Calculated properties

According to HSE06+D3(BJ), TaNb₃Se₂ in P4mm, No. 99 (+3% biaxial strain in (001), no Poisson relaxation) has a calculated band gap E_g of 0.00 eV.
According to HSE, RhZnSn in F4̄3m, No. 216 (at the lattice parameters of AgZnSn) has an electronic DOS in a window of about ±0.2 eV centered on the Fermi energy of 0.472 states/eV per atom and an average Fermi velocity of 9.328 10⁵ m/s.
At the GGA-PBEsol level, SnS₂ (tin disulfide) in Fd3̄m, No. 227 shows a cell volume per atom of 23.2 A^3/atom.
When unstrained SiO2 (P42/mnm) is measured, the optical gap is 8.75 eV (single crystal, 290 K, optical absorption threshold). At the DFT-LDA level, alpha-quartz silica (applied [11̄00]–[0001] shear of +6.75%) shows a calculated E_g^dir of 5.952 eV.
According to r²SCAN, NaLiTeO₄ in I4̄, No. 82 (+2.4% strain along the [110] axis, no transverse cell relaxation) (remark: without LO-TO splitting) has a highest optical phonon frequency at Γ of 792 cm-1.
According to SCAN+rVV10, CsK₃AuCl₃ in Pm3̄m, No. 221 ((111) in-plane biaxial strain of -3%) has a calculated E_g^dir of 4.461 eV.
According to PET-OMat-S (machine-learned potential), CaScCuTe₃ in P2₁/m, No. 11 has a wavenumber of the lowest-lying optical phonon at the Brillouin zone centre (negative if imaginary) of 27.76 cm-1, a lattice thermal conductivity (κ_xx + κ_yy + κ_zz)/3 at 300 K of 1.338 W m⁻¹ K⁻¹ and an average κ_L at 300 K (isotopically pure) of 1.343 W m⁻¹ K⁻¹.
According to LDA+SOC, SiGe₄C in P3m1, No. 156 has a calculated band gap E_g of 0.00 eV.
At the GGA-PBEsol level, Sc5Nb2O12 in C2/m (-0.5% biaxial strain in the (100) plane) shows an electronic DOS in a window of about ±0.4 eV centered on the Fermi energy of 0.059 states/eV per atom, a strain-induced change in total energy of 0.472 meV atom⁻¹ and an avg. in-plane stress (+ = tension) of -1.355 GPa.
At the DFT-LDA level, SnSi₃ in Pmmn, No. 59 (-2.25% biaxial strain in (010), no Poisson relaxation) shows a strain-induced change in total energy of 14.71 meV atom⁻¹ and an avg. in-plane stress (+ = tension) of -4.699 GPa.
In the lab, TeBiBr (P3m1) shows a thermal conductivity of 1.3 W/(m K) (295 K, less the electrons' part, experimental lattice part). At the r2SCAN+D3(BJ) level, TeBiBr in P3m1, No. 156 shows a wavenumber of the lowest-lying optical phonon at the Brillouin zone centre (negative if imaginary) of 71.05 cm-1, a lattice thermal conductivity (κ_xx + κ_yy + κ_zz)/3 at 300 K of 2.273 W m⁻¹ K⁻¹, a lattice thermal conductivity perpendicular to the c axis at 300 K of 3.034 W m⁻¹ K⁻¹, a κ_L along the c axis at 300 K of 0.751 W m⁻¹ K⁻¹ and an average κ_L at 300 K (isotopically pure) of 2.287 W m⁻¹ K⁻¹.
According to PET-OMat-S (machine-learned potential), SrMgAu₂Zn₂ in P3̄m1, No. 164 has an elastic tensor component C44 of 19.52 GPa, a ν (Hill average) of 0.317, a longitudinal acoustic velocity (polycrystalline average) of 3.246 km/s, a polycrystalline transverse sound velocity of 1.682 km/s and an elastic-constant Debye temperature T_D of 201.4 K.
At the RPA@r2SCAN level, ScZrRuPt in F-43m shows a formation enthalpy of -0.86 eV atom⁻¹.
At the PET-OMat-S (machine-learned potential) level, Cs₃KH₄ in Cmmm, No. 65 shows a bulk modulus K of 9 GPa.
At the DFT-LDA level, NaMnCl₃ (sodium manganese trichloride) in R3̄, No. 148 shows a largest on-site spin moment of 4.603 Bohr magnetons.
At the r²SCAN level, WZr₃C₄ in Amm2, No. 38 shows an electronic DOS in a window of about ±0.2 eV centered on the Fermi energy of 0.430 states/eV per atom.
According to BEEF-vdW, BaPdH₂ in R3̄m, No. 166 has a m_e* of 0.33 m₀.
At the MACE-MPA-0 (machine-learned potential) level, KAgZn₃O₄ in Cm, No. 8 ((010) in-plane biaxial strain of +0.8%) shows a wavenumber of the lowest-lying optical phonon at the Brillouin zone centre (negative if imaginary) of 39.68 cm-1.
At the GGA-PBEsol level, Ba2Rh2Zn in Immm shows a bulk modulus K of 57 GPa.
At the r2SCAN+D3(BJ) level, Cu₃AgBr₄ in P4̄3m, No. 215 shows a calculated band gap E_g of 0.76 eV.
According to GGA-PBEsol, Pt₃GeSi₂ in C222, No. 21 has a formation enthalpy of -0.41 eV atom⁻¹.
Experiment gives SnPbO3 (Fd-3m) a band gap of 2.8 eV (powder, UV-vis diffuse reflectance). According to r²SCAN, SnPbO3 in R3 has a calculated band gap E_g of 2.42 eV.
At the rev-vdW-DF2 level, ScWN₃ in Pm, No. 6 shows a formation enthalpy of -1.22 eV atom⁻¹.
According to EAM (force field), TiNiCuAl in F4̄3m, No. 216 (+1% biaxial strain in (001), no Poisson relaxation) has a strain-induced change in total energy of 1.589 meV atom⁻¹ and an avg. in-plane stress (+ = tension) of 1.651 GPa.
According to r2SCAN+D4, SrMgZn2F8 in Cmmm (+2.4% biaxial strain in the (001) plane) has a calculated band gap E_g of 5.53 eV.
At the LDA (VWN) level, MoPt in Pmma shows an electronic DOS in a window of about ±0.2 eV centered on the Fermi energy of 0.740 states/eV per atom and an average Fermi velocity of 3.689 10⁵ m/s.
According to optB88-vdW, Cu₄PtAl₅ in P4/mmm, No. 123 has an electronic DOS in a window of about ±0.2 eV centered on the Fermi energy of 0.242 states/eV per atom.
According to r2SCAN+SOC, IrAg₇ in Fm3̄m, No. 225 ((001) in-plane biaxial strain of -1.5%) has an electronic DOS in a window of about ±0.2 eV centered on the Fermi energy of 0.395 states/eV per atom, a strain-induced change in total energy of 2.630 meV atom⁻¹ and an avg. in-plane stress (+ = tension) of -1.728 GPa.
At the CHGNet 0.3.0 (machine-learned potential) level, Ti₄Ni₄In₂BiSb in I4̄, No. 82 ((001) in-plane biaxial strain of -0.5%) shows a strain-induced change in total energy of 0.561 meV atom⁻¹ and an avg. in-plane stress (+ = tension) of -1.004 GPa.
At the rVV10 level, Y₂ZnFe₃ in R3̄m, No. 166 shows an electronic DOS in a window of about ±0.2 eV centered on the Fermi energy of 1.034 states/eV per atom, a DOS spin polarization near E_F of -40.95 % and a largest on-site spin moment of 1.742 Bohr magnetons.
According to optB88-vdW, Ta₂Sn in I4/mmm, No. 139 has a wavenumber of the lowest-lying optical phonon at the Brillouin zone centre (negative if imaginary) of 144.3 cm-1.
At the GGA-PBEsol level, CsRbLa₂O₄ in P6̄m2, No. 187 (+3% biaxial strain in (0001), no Poisson relaxation) shows a static dielectric constant of 26.5.